Calculated properties

## Sr2YO3 (space group P-3m1), P3m1 order with 17% unlike pairs
PBEsol results
volume: 15.5 Å³ per atom

## Au2CuSb4 (gold copper antimonide) (space group R-3m)
r2SCAN results
density: 9.492 g/cm³
mean distance to the nearest neighbour: 2.764 Å
lattice constant a: 4.182 Å
lattice constant c: 32.73 Å
mean distance from the Sb site to its first shell of neighbours: 3.180 Å

## HgInTeI (space group P3m1), biaxially strained by -0.8% in the (0001) plane
optB88-vdW results
volume: 37.0 Å³ per atom

## RbKAgAs (rubidium potassium silver arsenide) (space group P21/m)
SOGGA results
remark: doubtful: it includes the strain energy of another functional's geometry
formation energy: -0.30 eV per atom

## CaLa2RhO6 (space group R-3)
MACE-MPA-0 (machine-learned potential) results
bulk modulus: 105 GPa

## Ce2PdIn8 (space group P4/mmm), +1.5% uniaxial strain along [100]
PBEsol results
lattice constant c: 11.97 Å
density: 8.262 g/cm³
mean distance to the nearest neighbour: 3.017 Å
shortest distance from In to its first shell of neighbours: 2.762 Å
longest distance from In to its first shell of neighbours: 3.310 Å
mean transverse strain: -0.357 %
measured: unstrained Ce2PdIn8 (tetragonal Ho2CoGa8 type, P4/mmm): a = 4.688, c = 12.203 Å (single crystal, single-crystal X-ray diffraction)

## CmSe2 (space group P4/nmm)
MS-B86bl results
density of states within about 0.2 eV of the Fermi level: 0.172 states/eV per atom
spin polarisation near the Fermi level: 5.69 %
largest spin moment on one atom: 6.875 μB

## Ta3Si5C8 (space group P3m1)
r2SCAN results
formation energy: -0.07 eV per atom

## PtPdGe2 (platinum palladium germanide) (space group Pmn21), biaxially strained by +1.5% in the (001) plane
PBEsol results
calculated band gap: 0.00 eV

## intermetallic VMn2 (space group Fd-3m)
WC results
density of states within about 0.2 eV of the Fermi level: 1.765 states/eV per atom

## TaW3Se8 (space group Pmm2)
rev-vdW-DF2 results
formation energy: -0.61 eV per atom

## CBrAs (space group R3m), -1.5% biaxial strain in the (0001) plane, other dimensions held
rVV10 results
calculated band gap: 2.42 eV

## Os2Co3Ge (osmium cobalt germanide) (space group P-3m1)
MACE-MPA-0 (machine-learned potential) results
formation energy: 0.20 eV per atom

## Au3InSb2 (space group Cmcm)
SCAN results
density of states within about 0.4 eV of the Fermi level: 0.345 states/eV per atom

## SrNbF6 (space group Fm-3m)
SOGGA results
formation energy: -3.28 eV per atom

## NOFCl2 (space group P21/c)
rev-vdW-DF2 results
volume: 19.0 Å³ per atom

## CaCrH6 (calcium chromium hydride) (space group R-3)
PBEsol results
remark: doubtful: the cell is unstable against strain in DFT
elastic constant C11: 91.46 GPa
elastic constant C12: 33.94 GPa
elastic constant C13: 32.27 GPa
elastic constant C33: 47.24 GPa
elastic constant C44: -20.30 GPa

## Cr4Cd2CAs (space group P-3m1)
LDA results
remark: not the ground state; doubtful
calculated band gap: 0.00 eV

## C4H6N6Se3 (space group C2/c)
HSE06+D3 results
calculated band gap: 2.17 eV

## Hf3NiO (hafnium nickel oxide) (space group Cmcm)
r2SCAN results
density of states within about 0.2 eV of the Fermi level: 0.625 states/eV per atom

## C4Te6 (space group P21/c)
rVV10 results
volume: 27.5 Å³ per atom

## intermetallic Fe2Ni5Pd5 (space group Pmmm), Pmmm site ordering, fraction of unlike pairs = 67%
BEEF-vdW results
magnetic moment: 0.92 μB per atom

## MgZnSc4Se8 (magnesium zinc scandium selenide) (space group F-43m), biaxially strained by -0.5% in the (001) plane
r2SCAN results
energy relative to the unstrained cell: 0.326 meV/atom
mean in-plane stress, positive in tension: -0.397 GPa

## intermetallic Sc3Ru2Ga (space group P4/mmm), biaxially strained by -2% in the (001) plane
r2SCAN results
strain normal to the (001) plane: 1.952 %

## Sc2S3 (scandium sulfide) (space group Fddd), biaxially strained by +1.2% in the (001) plane
r2SCAN+D3(BJ) results
volume: 21.3 Å³ per atom

## intermetallic Pd3Au2Sn3 (space group R-3m)
r2SCAN results
remark: doubtful
density of states within about 0.2 eV of the Fermi level: 0.403 states/eV per atom

## 3R-LaCuO2, biaxially strained by +1.6% in the (10-10) plane
PBEsol results
remark: doubtful
hole mass (harmonic mean over directions): 2.046 m_e

## URuSb2 (uranium ruthenium antimonide) (space group P4/nmm)
LDA results
magnetic moment: 0.26 μB per atom

## ScPdNiGa (space group P63mc)
HSE06 results
calculated band gap: 0.00 eV

## intermetallic Eu2ReTc3 (space group P63/mmc)
PBE+U results
calculated gap between filled and empty bands at the mesh's k-points, which can be wider than the band gap (0 if under 0.1 eV): 0.00 eV

## CaCuCl4 (space group I4/mcm)
AM05 results
remark: doubtful
volume: 22.6 Å³ per atom

## V8O15 (vanadium oxide) (space group P-1), under uniaxial strain of +2.25% in the [010] direction
r2SCAN results
lattice constant a: 5.398 Å
lattice constant b: 7.148 Å
lattice constant c: 13.07 Å
density: 4.671 g/cm³
mean distance to the nearest neighbour: 1.857 Å
shortest distance from V to its first shell of neighbours: 1.730 Å
measured: V8O15 (P-1): a = 5.42 Å (four-circle X-ray diffraction, on the paper's own axes)